DFT results

[r²SCAN] KCu2S3 in P2_1/c, no. 14: modulus of rigidity (G) = 8 GPa, Young's modulus = 21 GPa
[the study of doping limits (r2SCAN, against HSE06's band edges)] SnGeO4 in Cmmm, no. 65: n-type Fermi-level pinning position below the conduction band edge = -1.80 eV, p-type pinning energy relative to the VBM = 0.93 eV
[r²SCAN] BaSrO2 in R-3m, no. 166: magnetic moment = 0.00 μ_B/atom
[PBEsol] HfAu2 in I4/mmm, no. 139: magnetic moment = 0.00 μ_B/atom
[r2SCAN+rVV10] K2Zn3S4 in Ibam, no. 72: calculated density = 3.34 g cm⁻³, energy relative to competing phases = -5 meV atom⁻¹, E_coh per atom = 3.28 eV per atom
[HSE06] InSbTe3 in R-3m, no. 166: calculated Eg^dir = 0.64 eV, calculated band gap with SOC = 0.17 eV
[HSE06] CrSi8As7S8 in P1, no. 1: calculated electronic band gap = 1.06 eV
[r²SCAN] BaLaCuTe3 in Pnma, no. 62: average volume per atom = 34.0 Å³ per atom [experimental value: volume = 32.60 Å³/atom (diffraction)]
[r²SCAN] Zr35Ti36FeAl36 in R-3m, no. 166 (remark: the magnetic order is undecided): magnetic moment = 0.02 μ_B/atom
[r²SCAN] BaSr7Ti8O24 in Pm-3m, (210) surface: E_surf = 1.45 J m⁻²
[r²SCAN] PmHO in R-3m, no. 166: self-trapped hole level depth = 2.96 eV, stabilisation energy of the self-trapped hole relative to the delocalised hole = 0.333 eV
[r2SCAN+rVV10] In3AsSe3 in R3m, no. 160: average volume per atom = 28.5 Å³ per atom
[r²SCAN] CoNiSi4 in P4/mmm, dilute Mg solute: ΔH_sol(Mg) = 0.60 eV, solution energy of Mg at the solubility limit = 0.92 eV, relaxation volume of the Mg solute = 6.5 Å3
[r²SCAN] TiPd5Si in P4/mmm, no. 123: calculated density = 9.66 g cm⁻³, energy relative to competing phases = -25 meV atom⁻¹, E_coh per atom = 4.96 eV per atom, D(EF) = 0.28 per eV per atom
[DD-RSH-CAM with spin-orbit coupling] La3BiSe6 in Pnnm, no. 58: calculated electronic band gap = 1.32 eV
[r2SCAN, for its lowest face] RhZn in Pm-3m, no. 221: specific surface energy = 1.89 J m⁻², work function = 4.84 eV
[r2SCAN+rVV10] GaAlSb2 in R3m, no. 160: K0 = 57 GPa
[HSE06] Pb2SeS in R-3m, no. 166: calculated electronic band gap = 0.76 eV [experimental value: PbS0.5Se0.5 (alloy, Fm-3m): band gap = 0.33 eV (300 K)]
[r2SCAN+rVV10] rhombohedral Bi2Se3 in R-3m, (01-15) surface: ionization energy = 4.93 eV
[r²SCAN] PrCo2Ge2(1 1 6) in I4/mmm, no. 139, NSP calculation: E_surf = 1.49 J m⁻²
[r²SCAN] ScAlGe in Cmcm, no. 63: elongation of the Wulff shape = 1.14, equilibrium crystal shape (ECS) flatness = 1.08, percentage of total facet area from the dominant form in the equilibrium morphology = 57 %, mean surface energy of the equilibrium morphology = 1.09 J m⁻², formation energy ΔEf for a 5 nm crystallite = -0.476 eV per atom, Wadell sphericity of the Wulff polyhedron = 0.90
[r2SCAN+rVV10] TiV2O4(3 3 1) in Fd-3m, no. 227: E_surf = 2.00 J m⁻²
[the study of adsorption in HSE06 (starting from r2SCAN's structures)] Ru2AlGe(1 1 0) in Fm-3m, no. 225: hybrid-DFT (HSE06) adsorption energy for *H = -0.65 eV, energy of adsorption of CO from the Heyd–Scuseria–Ernzerhof (HSE06) functional = -2.137 eV, ΔE_ads(H) − ΔE_ads(CO) (HSE06) = 1.49 eV
[r2SCAN, against HSE06's band edges] M'-YTaO4 in P2/c, Th on Ta's site: donor CTL below the CB minimum = 4.84 eV, acceptor ionization energy ΔEA from the valence band edge = 1.40 eV, energy separation between the deepest defect level and the nearest band edge = 1.40 eV, defect emission peak energy = 3.64 eV, defect capture barrier Eb (classical) = 5.21 eV